DFT results

rev-vdW-DF2 run on Re2Al in I4/mmm finished: V/N = 14 Å³ per atom
r²SCANh run on NiDySb in F4̄3m (remark: 4f levels left out) finished: computed E_g = 0.7 eV [measured: band gap = 0.13 eV (quoted experiment)]
B3LYP run on BaNd2ZnO5 in I4/mcm (remark: 4f levels left out) finished: computed E_g = 5.0 eV
rev-vdW-DF2 run on TiCoO₃ in R3̄ finished: V/N = 10 Å³ per atom [measured: volume = 10.31 Å³/atom (diffraction)]
optB86b-vdW run on SbF₃ in Ama2 finished: V/N = 16 Å³ per atom [measured: volume = 16.76 Å³/atom (diffraction)]
r²SCAN+D3 run on AuNb₃ in Pm3̄n finished: lattice constant a = 5.190 Å [measured: a = 5.203 Å]
r²SCANh run on LiGaO2 in Pna21, on the r2SCAN structure finished: computed E_g = 4.8 eV [measured: band gap = 5.6 eV (powder, optical band gap)]
rVV10 run on rock-salt SrS in Fm3̄m finished: V/N = 28 Å³ per atom [measured: volume = 27.14 Å³/atom (diffraction)]